Task: estimate the r²SCAN result for monoclinic silver carbonate.
Answer: volume per atom 12.5 A^3/atom
In the lab, it shows a volume of 12.57 Å³/atom (diffraction).